crystal & symmetry & system & theory & remark & result & measured \\
\hline
Zr2HfO6 & I4/mmm & at 4.5 GPa & BLYP & - & volume 11.2 Å³/atom & - \\
RuCo & Pm-3m & - & RPBE & doubtful: it includes the strain energy of another functional's geometry & energy relative to the Pm structure 152.1 meV/atom & - \\
enargite-type copper thiophosphate & - & +2.25% shear strain between [100] and [001] & DFT-PBEsol & doubtful & static dielectric constant 11.4 & - \\
SnSi5 & P21/m & -1% biaxial strain in the (001) plane & DFT (LDA) & - & energy relative to the unstrained cell 2.410 meV/atom; mean in-plane stress, positive in tension -1.526 GPa & - \\
NiPt & R-3m & - & PW91 & - & magnetic moment 0.50 μB/atom & NiPt (disordered, Fm-3m): saturation moment per atom 0.25 μB (disordered, vibrating sample magnetometer) \\
AgZn & P4/mmm & started as Cmmm & WC & - & density of states within about 0.2 eV of the Fermi level 0.242 states/eV per atom & - \\
Ba$_2$Mn$_3$As$_2$O$_2$ & I-4m2 & - & DFT-PBE & doubtful & spin polarisation near the Fermi level -41.85 % & - \\
Zn$_2$Sb & P4/nmm & - & DFT (LDA) & - & theoretical band gap 0.00 eV & - \\
Co3NiSiPb & P3m1 & - & DFT-PBEsol & - & density of states within about 0.2 eV of the Fermi level 1.213 states/eV per atom; spin polarisation near the Fermi level -43.48 %; largest spin moment on one atom 0.854 μB & - \\
WTiSiGe & Pmm2 & - & DFT (LDA) & - & density of states within about 0.2 eV of the Fermi level 0.437 states/eV per atom & - \\
L21 Rh$_2$CuSn & - & - & MACE-MPA-0 (machine-learned potential) & - & volume 15.1 Å³/atom & volume 14.51 Å³/atom (diffraction) \\
SnZnO2 & P4mm & at 6 GPa & PBE+D3(BJ) & - & volume 14.3 Å³/atom & - \\
BTaC2 & P3m1 & - & PET-OMat-S (machine-learned potential) & - & formation energy 0.57 eV/atom & - \\
Gd10NiSb5 & I422 & - & PBE+U & - & lattice constant a 12.06 Å; lattice constant c 6.137 Å & - \\
Cd$_3$BiNAs$_2$ & P-6m2 & at 4.5 GPa & DFT (LDA) & - & volume 23.7 Å³/atom & - \\
CdZnO$_2$ & P3m1 & at 5 GPa & DFT-PBEsol & - & change in volume -3.895 % & - \\
Pt6ZnSn & P4/mmm & -2.4% uniaxial strain along [001] & PET-OMat-S (machine-learned potential) & - & volume 15.9 Å³/atom & - \\
LiInB$_2$C$_2$ & Imm2 & - & DFT-PBEsol & - & density 3.977 g/cm³; mean distance to the nearest neighbour 1.854 Å; lattice constant a 2.781 Å; lattice constant b 21.62 Å; lattice constant c 4.651 Å; mean distance from the In site to its 18 nearest neighbours 3.109 Å & - \\
Ti$_4$ZnGeC$_2$ & P-6m2 & - & DFT-PBEsol & doubtful: it includes the strain energy of another functional's geometry & formation energy -0.74 eV/atom & - \\
Ru$_2$Co$_3$Cu$_5$ & P-6m2 & - & PET-OMat-S (machine-learned potential) & - & volume 12.0 Å³/atom & - \\
TaMoSSe3 & P3m1 & - & DFT-r2SCAN & doubtful: it includes the strain energy of another functional's geometry & formation energy -0.89 eV/atom & - \\
W$_4$GaAlC$_2$ & P-6m2 & - & MACE-MPA-0 (machine-learned potential) & - & bulk modulus 217 GPa & - \\
CdI2-type tin diselenide & - & -1.5% uniaxial strain along [1-100] & PBE+D3(BJ) & without LO-TO splitting & highest zone-center phonon 244 cm-1 & - \\
potassium tantalate (KTaO$_3$) & Amm2 & - & DFT-PBE & - & formation energy -2.67 eV/atom & KTaO3 (perovskite, Pm-3m): formation enthalpy -1408 kJ/mol, or -2.919 eV/atom (powder, calorimetry) \\